Simulation summary

Compound	Space group	Case	observed	Method	Remark	Result
ZnAl₂GeN₄	Pmn2₁, no. 31	(010) slab	-	r2SCAN+rVV10	-	surface energy 2.20 J/m2
HfMoN₂	P-6m2, no. 187	-	-	HSE	-	density 11.63 g/cm³; energy above competing phases 259 meV/atom
ScGa	Cmcm	-	-	r²SCAN	-	bulk modulus 83 GPa
lutetium carbodiimide	R32, no. 155	-	-	HSE	-	net moment 0.00 μB/atom
chalcopyrite cadmium tin diarsenide	I-42d, no. 122	(312) slab	-	r2SCAN+rVV10	-	surface energy 0.79 J/m2
K₂MnCr₂S₆	C2/m, no. 12	temperature: 300, mass of: K, mass: 300.0	-	Boltzmann equation in r2SCAN, with K's mass set to 300	without scattering by spins	lattice thermal conductivity along b at 300 K by the Boltzmann equation in r2SCAN, with one element's mass changed 7.16 W/(m K); lattice thermal conductivity along c at 300 K by the Boltzmann equation in r2SCAN, with one element's mass changed 1.72 W/(m K)
ScV5Ge5	C2/m	-	-	r²SCAN	-	shear modulus 97 GPa; Young's modulus 230 GPa
AlSbO4	Cmmm	-	-	r²SCAN	-	volume 10.2 Å³/atom
La2TeI2	R-3m	-	-	optB86b-vdW	-	density 5.75 g/cm³; energy above competing phases 1 meV/atom; states at Fermi level 0.56 per eV per atom
lead-tin yellow type I (Pb₂SnO₄)	P4₂/mbc, no. 135	-	-	r2SCAN's bands fitted to HSE06's (with spin-orbit coupling)	-	band gap of the bands used, in HSE06 with spin-orbit coupling 3.09 eV
chalcopyrite CGSe	-	-	formation enthalpy -316.6 kJ/mol	r2SCAN+rVV10	-	energy of formation -0.56 eV/atom
Ca₂Pd₂Ge	Fdd2, no. 43	(111) slab	-	r²SCAN	-	surface energy 0.94 J/m2
Ba₆ThO₈	Fm-3m, no. 225	-	-	Boltzmann equation in r2SCAN	-	share of the lattice thermal conductivity that is tunnelling between modes at 300 K by the Boltzmann equation in r2SCAN 23.78 %; ratio of the best direction's lattice thermal conductivity to the worst's at 300 K by the Boltzmann equation in r2SCAN 1.00; lattice thermal conductivity in r2SCAN at 300 K in the worst direction 1.60 W/(m K); mean width of the phonons, as a share of their frequency, at 300 K by the Boltzmann equation in r2SCAN 7.89 %; mean lattice thermal conductivity at 300 K by the Boltzmann equation in r2SCAN 1.60 W/(m K)
Ti₂ZnN	P6₃/mmc, no. 194	-	-	GGA-PBEsol	-	energy of formation -1.14 eV/atom
Tl3VSe4	I-43m	-	-	strained cells' levels (r2SCAN, without spin-orbit coupling)	-	electrons' deformation potential 0.4 eV
PmS₂	P2₁/c, no. 14	-	-	r²SCAN	4f moments left out	net moment 0.00 μB/atom
Mn₇C₃	Pnma, no. 62	-	-	r²SCAN	-	ratio of the second-greatest to the greatest of the three principal plasma energies 0.76; share of sunlight that a flat surface absorbs 46 %; transmittance of daylight through a film 200 nm thick 0.00 %; plasmonic quality −ε1/ε2 at 555 nm 0.00; reflectance at 555 nm 51 %; contrast of the reflectance between polarisations at 555 nm 4 points
AgCd₃InS₅	P1, no. 1	-	-	r²SCAN	-	energy of formation -0.71 eV/atom
Ti2NiSi2	Immm	-	-	r²SCAN	-	energy of formation -0.79 eV/atom
Zr4InN2	P63/mmc	-	-	r2SCAN, with independent particles	-	film's extinction coefficient k at 365 nm 2.33; film's refractive index n at 365 nm 2.20
Ag₂CdGeSe₄	Pc, no. 7	-	-	r2SCAN, of the electrons alone, at long wavelengths	-	birefringence 0.025; refractive index 2.818
SrAgTeF	P4/nmm	-	-	r2SCAN+rVV10	-	density 6.38 g/cm³; energy above competing phases -25 meV/atom; cohesive energy 4.30 eV/atom
L10 PdZn	P4/mmm	-	-	r²SCAN	-	density 10.22 g/cm³; energy above competing phases -69 meV/atom; cohesive energy 3.37 eV/atom; states at Fermi level 0.20 per eV per atom
Hf3O3N2	Cmcm	-	-	HSE06+D3	-	computed least direct gap 4.77 eV; density 9.25 g/cm³; energy above competing phases 39 meV/atom
Ag₂BiO₃	Pnn2, no. 34	-	optical gap 1.25 eV (roughly, at an unstated temperature, by spectroscopic ellipsometry, on a polycrystal)	HSE	-	computed band gap 1.79 eV
Ag2CdGeS4	Pmn21	-	density 4.8334 g/cm³ (orthorhombic, Pmn2_1, X-ray density)	r2SCAN+rVV10	-	density 4.86 g/cm³; energy above competing phases -9 meV/atom; cohesive energy 3.43 eV/atom
TiPtSi	Pnma, no. 62	-	-	Meep, on r2SCAN	-	wire-grid extinction ratio at 248 nm 36.0 dB; wire-grid transmittance at 248 nm 44 %
Zn2GaO2N	Cmc21	-	-	r2SCANh	without LO-TO splitting	top optical phonon 735 cm-1
La₆ZrO₁₂	R-3, no. 148	(10-11) slab	-	r²SCAN	-	surface energy 0.59 J/m2
Cs3Nd(PO4)2	P21/m	-	-	HSEsol	4f moments left out	net moment 0.00 μB/atom
ordered ZnSnSb₁.₅P₀.₅	C2, no. 5	-	-	r²SCAN	-	computed least direct gap 0.24 eV
Al₂GeTe	I-42d, no. 122	-	-	HSE	-	energy of formation -0.28 eV/atom